Simulation summary

cubic TiRuTe (F-43m, #216); DFT (PBEsol); cell volume per atom: 18.7 Å3/atom
orthorhombic CoAl7 (Pmmm, #47), biaxially strained by +1.5% in the (001) plane; DFT (PBE); cell volume per atom: 15.3 Å3/atom
RbAlPBr (Cc), +0.5% biaxial strain in the (100) plane; PET-MAD-S 1.6 (machine-learned potential); cell volume per atom: 32.4 Å3/atom
RbK2Cr8O17 (Cm); PBE+U; cell volume per atom: 12.8 Å3/atom
rhombohedral MgZnO2 (R-3m, #166), biaxially strained by +2% in the (0001) plane; revPBE+D3(BJ); cell volume per atom: 9.8 Å3/atom
rhombohedral InAlN2 (R3m, #160); PET-OMAD-S (machine-learned potential); cell volume per atom: 12.9 Å3/atom
monoclinic Nb2S5 (C2, #5); MACE-MPA-0 (machine-learned potential); cell volume per atom: 27.0 Å3/atom
orthorhombic ZnSnO2 (Pmm2, #25); PBE+D3(BJ); cell volume per atom: 16.4 Å3/atom
hexagonal copper scandium oxide (CuScO2) (P-6m2, #187), at a pressure of 7.5 GPa; DFT (r2SCAN); cell volume per atom: 11.7 Å3/atom [lab value: CuScO2 (P63/mmc) at ambient pressure: volume 12.74 Å³/atom (290 K, diffraction)]
cubic sodium thioarsenate (Na3AsS4) (I-43m, #217); MACE-MPA-0+D3(BJ) (machine-learned potential); cell volume per atom: 20.7 Å3/atom
cubic SnGe (F-43m, #216), uniaxial strain ∥ [111]: +0.5%; GFN1-xTB (tight binding); cell volume per atom: 28.3 Å3/atom
hexagonal molybdenum diboride (MoB2) (P63/mmc, #194), at a pressure of 16 GPa; PET-OMAD-S (machine-learned potential); cell volume per atom: 8.6 Å3/atom [lab value: MoB2 (P6/mmm) at ambient pressure: volume 8.14 Å³/atom (diffraction)]
monoclinic NbWO4 (Cm, #8); PBE+D3(BJ); cell volume per atom: 11.9 Å3/atom
cubic Li2PtGa (F-43m, #216); DFT (r2SCAN); cell volume per atom: 13.6 Å3/atom [lab value: volume 13.97 Å³/atom (diffraction)]
Mn2Fe3 (Fmmm), +1.2% uniaxial strain along [010]; MEAM (force field); cell volume per atom: 12.0 Å3/atom
tetragonal CsRbSn2I6 (P4/mmm, #123); PET-OMat-S (machine-learned potential); cell volume per atom: 49.7 Å3/atom
YSc2N3 (P4/mmm); DFT (r2SCAN); cell volume per atom: 12.6 Å3/atom
tetragonal BaPb2Sn3O9 (P4/mmm, #123); DFT (PBE); cell volume per atom: 14.3 Å3/atom
Pb3ZrTi2O9 (P4/mmm); PBE+U; cell volume per atom: 13.3 Å3/atom
orthorhombic SrSnS3 (Amm2, #38); DFT (PBE); cell volume per atom: 25.5 Å3/atom
orthorhombic GeSi3 (Imm2, #44); DFT (PBEsol); cell volume per atom: 20.7 Å3/atom
orthorhombic PdNiGe2 (Pmn21, #31), uniaxial strain ∥ [010]: +3%; PET-OMAD-S (machine-learned potential); cell volume per atom: 14.6 Å3/atom
CaH2 (P42/nmc), at 16 GPa; DFT (PBE); cell volume per atom: 10.5 Å3/atom [lab value: CaH2 (Pnma) at ambient pressure: volume 12.23 Å³/atom (293 K, diffraction)]
Ga3As2Sb (I-4m2); PET-MAD-S 1.6 (machine-learned potential); cell volume per atom: 24.8 Å3/atom
tetragonal Ca2Sn2O5Te (I422, #97), at a pressure of 2 GPa; DFT (r2SCAN); cell volume per atom: 15.4 Å3/atom
monoclinic InCrBr3 (P21/c, #14); PET-OMat-S (machine-learned potential); cell volume per atom: 31.8 Å3/atom
rhombohedral MnFe2Al (R-3m, #166), biaxially strained by +2% in the (11-20) plane; DFT-LDA; cell volume per atom: 10.9 Å3/atom
trigonal In3NAsSb (P3m1, #156), biaxially strained by -0.8% in the (0001) plane; DFT (PBEsol); cell volume per atom: 25.1 Å3/atom
rhombohedral antimony; PET-OMat-S (machine-learned potential); cell volume per atom: 32.0 Å3/atom [lab value: volume 30.14 Å³/atom (diffraction)]
TiNbC2 (P63mc); PET-OMat-S (machine-learned potential); cell volume per atom: 12.9 Å3/atom
3R-molybdenum disulfide (R3m, #160), biaxially strained by +1.5% in the (0001) plane; DFT-LDA; cell volume per atom: 17.2 Å3/atom [lab value: unstrained MoS2 (R3m): volume 17.61 Å³/atom (diffraction)]
trigonal In8N5P3 (P3m1, #156), biaxially strained by +1.5% in the (0001) plane; DFT (PBE); cell volume per atom: 19.8 Å3/atom